At the BEEF-vdW level, Heusler Co2VGa shows a formation energy from the elements of -0.3 eV/atom. Experiment gives it a formation enthalpy of -113.6 kJ/mol (powder, 298 K, high-temperature direct synthesis calorimetry).

At the PBE0 level, K3YF6 in P21/c (remark: the highest polar mode's) shows a TO phonon frequency at Γ of 407 cm^-1.

According to HSE06+D3, baghdadite (Ca3ZrSi2O9) has a formation energy from the elements of -3.3 eV/atom.

According to RPBE, orthorhombic RbY(TeO3)2 in Pnma has a unit-cell edge length a of 14.693 Å, a unit-cell parameter b of 6.137 Å and a cell parameter along the c axis of 9.441 Å. As measured, RbY(TeO3)2 (Pnma) has a = 13.728, b = 6.041, c = 8.632 Å (298 K, diffraction, on the paper's own axes).

According to HSE06, rutile TiO2 in P4_2/mnm has a formation energy from the elements of -3.2 eV/atom. As measured, it has a formation enthalpy of -226 kcal/mol (rutile, 298 K).

At the MS2 level, rhombohedral K3B6O10Cl in R3m shows a unit-cell edge length a of 10.056 Å and a cell parameter along the c axis of 8.881 Å. Experimentally, it has a = 10.075, c = 8.864 Å (296 K, diffraction).

According to vdW-DF2, claudetite (As2O3) in P2_1/c has a unit-cell edge length a of 4.715 Å, a unit-cell parameter b of 13.460 Å, a cell parameter along the c axis of 7.063 Å and a crystallographic angle β of 127.53 degrees. Measurements on As2O3 (P21/c) find a = 4.546, b = 13.001 Å (X-ray diffraction, on the paper's own axes).

At the r²SCAN+D4 level, tetragonal spinel LiZnNbO4 shows a static k value of 16. In the lab, it shows a static permittivity of 14.6 (powder, microwave resonance at 8.7 GHz).

According to G₀W₀@HSE06, tetragonal RbPb2Br5 in I4/mcm (geometry from r2SCAN plus rVV10 nonlocal correlation) has a calculated minimum direct band gap of 5.06 eV. When it is measured, the optical gap is 3.51 eV (tetragonal layered, powder, optical absorption spectroscopy).

At the r²SCAN+D3 level, chalcopyrite CuGaSe2 in I-42d shows a calculated band-gap energy of 0.6 eV. In the lab, it shows a band gap of 1.7 eV (experimental value quoted from Samanta).

At the LAK level, tetragonal TmAu2 in I4/mmm shows a cell volume per atom of 21 Å^3/atom. Measurements on it find a volume of 19.69 Å³/atom (diffraction).

According to r²SCAN+D3, GdRu2 in P63/mmc has a unit-cell edge length a of 5.238 Å and a cell parameter along the c axis of 8.902 Å. As measured, it has a = 5.271, c = 8.904 Å (MgZn2 type).

According to rVV10, GdIn3 in Pm-3m (remark: in its own antiferromagnetic order) has a total magnetic moment per atom of 0.0 μB/atom.

According to G₀W₀@r²SCAN, monoclinic CaAlSiN3 in Cc (using the r²SCAN-relaxed structure) has a calculated band-gap energy of 5.8 eV. When CaAlSiN3 (orthorhombic, Cmc21) is measured, the band gap is 4.91 eV.

At the rev-vdW-DF2 level, B1 DyAs shows a unit-cell edge length a of 5.775 Å. In the lab, it shows a = 5.794 Å (NaCl type).

According to optB88-vdW, Sr(NO3)2 in Pa-3 has a bulk modulus K of 38 GPa. Measurements on Sr(NO3)2 (Pa-3) find a bulk modulus of 33.66 GPa (293 K, from ultrasonic elastic constants).

According to HSE06+D3, C15 ScIr2 in Fd-3m has a formation energy from the elements of -0.8 eV/atom. When it is measured, the formation enthalpy is -198.9 kJ/mol (powder, direct synthesis calorimetry).

At the HSEsol level, perovskite YTiO3 in Pnma (remark: the highest polar mode's) shows a TO phonon frequency at Γ of 568 cm^-1.

At the RPBE level, chalcopyrite MnGeP2 shows a formation energy from the elements of -0.1 eV/atom.

According to r²SCAN+D3, tetragonal SrMoO4 has a static k value of 9. Measurements on it find a static permittivity of 9.49 (ceramic, microwave frequency).

At the BLYP level, monoclinic BaGa2Si2O8 in C2/c shows a unit-cell edge length a of 13.758 Å, a unit-cell parameter b of 13.508 Å, a cell parameter along the c axis of 8.906 Å and a crystallographic angle β of 100.73 degrees.

At the G₀W₀@r²SCAN level, 1T-PtS2 (geometry from r2SCAN plus rVV10 nonlocal correlation) shows a calculated minimum direct band gap of 1.57 eV.

According to PBE, orthorhombic Cs2MgGe3Se8 in P2_12_12_1 has a calculated band-gap energy of 1.5 eV. Experimentally, Cs2MgGe3Se8 (P212121) has a band gap of 2.04 eV (orthorhombic).

According to B3LYP, rock-salt CsH in Fm-3m has a calculated minimum direct band gap of 3.80 eV. When it is measured, the band gap is 4.4 eV (at zero pressure).

According to optB86b-vdW, tetragonal Ba2Cu3O4Cl2 in I4/mmm has a total magnetic moment per atom of 0.1 μB/atom.

According to BEEF-vdW, alpha-B6O has a bulk modulus K of 226 GPa. When B6O (R-3m) is measured, the bulk modulus is 230 GPa (polycrystal).

According to r²SCAN0, cubic Ru2TiSi in Fm-3m has a unit-cell edge length a of 5.917 Å. In experiments on it, a = 5.96 Å (L2_1, powder, XRD Rietveld refinement).

According to r²SCAN, GdRh2Si2 in I4/mmm has a cohesive energy of 6.02 eV/atom.

According to r²SCAN0, c-BP has a calculated minimum direct band gap of 5.10 eV. Experimentally, BP (F-43m) has a smallest direct gap of 4.25 eV (film, photo- and electroreflectance).

At the revPBE+D3 level, L12 YPd3 shows a cell volume per atom of 17 Å^3/atom. In the lab, YPd3 (Pm-3m) shows a volume of 16.74 Å³/atom (diffraction).

At the PBE0 level, A15 Cr3Ga shows a unit-cell edge length a of 4.984 Å. Experiment gives it a = 4.645 Å (Cr3Si type).

At the revPBE+D3 level, full-Heusler Ni2MnSn (remark: D3 may have made this false) shows a spin magnetic moment of Ni of 0.25 μB and a spin magnetic moment of Mn of 3.48 μB.